We ran HSE06@PBE on tetragonal MgLu2O4 (space group I4/mmm) (under 3 GPa pressure) and found that its theoretical band gap is 5.22 eV. We ran DFT (PBEsol) on zinc blende cadmium sulphide (-3% [001] uniaxial strain) and found that its theoretical band gap is 0.94 eV. Experimentally, unstrained CdS (sphalerite, F-43m) has a band gap of 2.42 eV (298 K). When rutile tellurium dioxide is calculated with PBEsol+D3(BJ), the theoretical band gap is 0.00 eV. Measurements on TeO2 (P41212) find an optical gap of 3.69 eV (from a Tauc plot for an indirect gap, at room temperature, by diffuse reflectance, on a powder). We ran r2SCAN+rVV10 on rhombohedral graphite (carbon) (space group R-3m) (initially C2/m) (remark: doubtful: so small a gap may close between the k-points) and found that its theoretical band gap is 0.04 eV. When C (diamond, Fd-3m) is measured, the band gap is 5.47 eV (undoped). We ran HSE06@PBE on tetragonal yttrium orthoaluminate (space group I4/mcm) and found that its theoretical band gap is 5.50 eV. When tetragonal Cd2PbSSe2 (space group I-4m2) is calculated with DFT (PBEsol), the theoretical band gap is 0.96 eV. When tetragonal Hg3SnS2Te2 (space group P4/mmm) is calculated with SCAN, the theoretical band gap is 0.00 eV. We ran rev-vdW-DF2 on cubic tungsten trisulfide (space group Pm-3m) (under biaxial strain of +2.4% in the (111) plane, other dimensions fixed) and found that its theoretical band gap is 0.00 eV.